Computed values

rhombohedral YTeF (R-3m)
functional: hybrid DFT (HSE06)
lattice constant a: 4.148 Å
lattice constant c: 29.50 Å
density: 5.338 g/cm³
mean distance to the nearest neighbour: 2.708 Å

TlSe-type thallium indium ditelluride
functional: DFT (r2SCAN)
lattice constant a: 8.657 Å
lattice constant c: 7.278 Å
density: 6.994 g/cm³
mean distance to the nearest neighbour: 3.033 Å
shortest distance from In to its first shell of neighbours: 2.832 Å
longest distance from In to its first shell of neighbours: 2.832 Å
measured: a = 8.478, c = 7.186 Å (diffraction)

HfSi (Cmcm)
functional: DFT (r2SCAN)
lattice constant a: 3.695 Å
lattice constant b: 9.797 Å
lattice constant c: 3.727 Å
density: 10.17 g/cm³
mean distance to the nearest neighbour: 2.558 Å
shortest distance from Hf to another atom: 2.697 Å
measured: HfSi (FeB type, Pnma): density 10.27 g/cm³

tetragonal CuZrSc4 (P4/mmm)
functional: DFT (r2SCAN)
lattice constant a: 3.206 Å
lattice constant c: 12.92 Å
density: 4.184 g/cm³
mean distance to the nearest neighbour: 2.993 Å

rhombohedral Pb2AgLiCl6 (R3)
functional: DFT (r2SCAN)
lattice constant a: 7.089 Å
lattice constant c: 18.27 Å
density: 4.649 g/cm³
mean distance to the nearest neighbour: 2.650 Å

Sc3CuIn2 (P4/mmm)
functional: DFT (r2SCAN)
lattice constant a: 3.301 Å
density: 5.763 g/cm³
mean distance to the nearest neighbour: 2.955 Å
mean distance from Cu to its 8 nearest neighbours: 2.805 Å

orthorhombic Al3GaPAs3 (Amm2), (001) biaxial strain, ε = +1.5%
functional: DFT (r2SCAN)
lattice constant a: 4.036 Å
lattice constant b: 8.071 Å
lattice constant c: 11.08 Å
density: 3.740 g/cm³
mean distance to the nearest neighbour: 2.428 Å
shortest distance from As to its first shell of neighbours: 2.449 Å

Bi4Se3O4 (Amm2)
functional: DFT (r2SCAN)
lattice constant a: 8.379 Å
lattice constant b: 3.923 Å
lattice constant c: 13.28 Å
density: 8.649 g/cm³
mean distance to the nearest neighbour: 2.410 Å